DFT results

Ba5P4 (space group Pnma) by r²SCAN+rVV10 -> theoretical E_g 1.16 eV
antiperovskite Ca3SnO (space group Pm-3m) by r²SCAN -> volumetric mass density 3.79 g/cc, energy above the lowest-energy combination of other phases -60 meV per atom, cohesive energy E_c 4.28 eV per atom
realgar (As4S4) (space group P21/c), native As interstitial by the study of a defect (r²SCAN+rVV10, against HSE06's band edges) -> defect formation energy at mid-gap under the most favorable growth conditions 1.39 eV, ΔE_f of the interstitial (E_F at mid-gap, μ of the pure element) 1.39 eV
TiMo3B4 (space group Amm2) by r²SCAN -> rigidity modulus 208 GPa, elastic modulus 507 GPa
ZnCrP2O7 (space group P-1) by r²SCAN+U -> K_0 122 GPa
BaSrYWO6 (space group P-1) by r²SCAN+rVV10 (remark: the magnetic order is undecided) -> maximum on-site magnetic moment 0.46 μ_B, μ_0M_s 0.08 T, FM stabilisation energy against the most favourable competing order 3 meV per magnetic atom
GdBiO3 (space group R-3) by HSE -> theoretical E_g 3.89 eV; vs measured: GdBiO3 (fluorite-type cubic, Fm-3m): band gap 2.25 eV (powder, UV-Vis diffuse reflectance)
Ca24ZrTi3O32 (space group Pm-3m) by r²SCANh -> cell volume per atom 14.0 Å3/atom
CoAl7Si8O28 (space group P1) by r²SCAN -> K_0 142 GPa
ZnAlSbTe (space group Pmm2), (010) surface by r²SCAN+rVV10 -> surface energy 0.55 J/m2
Mn3Fe3Ga2 (space group P-4m2) by r²SCAN -> rigidity modulus 42 GPa, elastic modulus 113 GPa
Hg11Cd12CrO24 (space group Cm) by r²SCAN -> formation energy per atom -0.87 eV per atom
RbZnAuS2 (space group Cmme) by r²SCAN+rVV10 -> theoretical E_g 2.05 eV
CaGa2S4 (space group Cccm) by r²SCAN+rVV10 -> formation energy per atom -1.31 eV per atom
BiIn2Te3 (space group P-3m1) by RPBE (remark: +0.18 eV on another face) -> RPBE-calculated adsorption energy E_ads for OH 0.51 eV
RbNa2Bi (space group Pmmn) by r²SCAN+rVV10 -> net spin moment 0.00 μ_B/atom
GdCl3 (space group Cmcm) by HSE -> theoretical E_g^dir 4.83 eV
Ti3MoB4 (space group Pm) by r²SCAN (remark: 28% if the elements aren't told apart) -> Wulff area fraction of the main facet family 21 %
(102) La3BiCu2O8 surface (space group P4mm) by r²SCAN -> surface energy 0.85 J/m2
NaCuIn2Te4 (space group I-4) by r²SCAN+rVV10 -> theoretical E_g 0.76 eV
(101) Pb5Bi4 surface (space group C2/m) by r²SCAN+rVV10 -> work function φ 3.89 eV
Ba2SnTe3 (space group C2/c), (20-1) surface by PET-MAD, on structures that it relaxed and DFT didn't (remark: on (20−1), O next to Ba, H to Te) -> MLIP activation barrier E_a for H2O dissociation from the gas phase at MLIP-optimized geometries 0.35 eV, energy barrier for H2O(ads) dissociation from a machine learning force field (MLFF), with structures optimised by the same model 0.99 eV, transition-state energy for H2O dissociation (MLIP energies and geometries) 0.35 eV, E_ads(dissociated H2O, adjacent fragments, MLIP//MLIP) 0.35 eV
orthorhombic ZnTa2O6, interstitial Zr by r²SCAN, against HSE06's band edges -> deepest defect level measured from the nearest band edge 0.59 eV
La2Pt3Si (space group Pmm2) by r²SCAN -> net spin moment 0.00 μ_B/atom
Ag16Zn8Si8Se31S (space group P1) by r²SCANh -> cell volume per atom 24.0 Å3/atom
YbMg2Bi2 (space group P-3m1) by r²SCAN+rVV10 -> volumetric mass density 7.27 g/cc, energy above the lowest-energy combination of other phases -82 meV per atom, cohesive energy E_c 2.84 eV per atom
LaBiTe (space group P4/nmm) by HSE06 with spin-orbit coupling -> SOC-induced band gap narrowing (HSE06) 0.00 eV
Pd9GaSn2 (space group I4mm) by r²SCAN -> volumetric mass density 11.24 g/cc, energy above the lowest-energy combination of other phases 25 meV per atom, cohesive energy E_c 4.33 eV per atom, electronic density of states at the Fermi level N(E_F) 0.38 per eV per atom
Ce4Ge2Bi (space group I-42d) by r²SCAN+rVV10 -> maximum on-site magnetic moment 1.08 μ_B, μ_0M_s 0.28 T, Fermi-level spin polarization magnitude 97 %, FM stabilisation energy against the most favourable competing order 13 meV per magnetic atom
YScO2 (space group R-3m) by r²SCAN -> volumetric mass density 4.12 g/cc, energy above the lowest-energy combination of other phases 67 meV per atom, cohesive energy E_c 6.61 eV per atom
Ge2As2Te5 (space group P-3m1) by vdW-DF-cx -> net spin moment 0.00 μ_B/atom
(001) In7AlSe20 surface (space group Cm) by r²SCAN+rVV10 -> surface energy 0.25 J/m2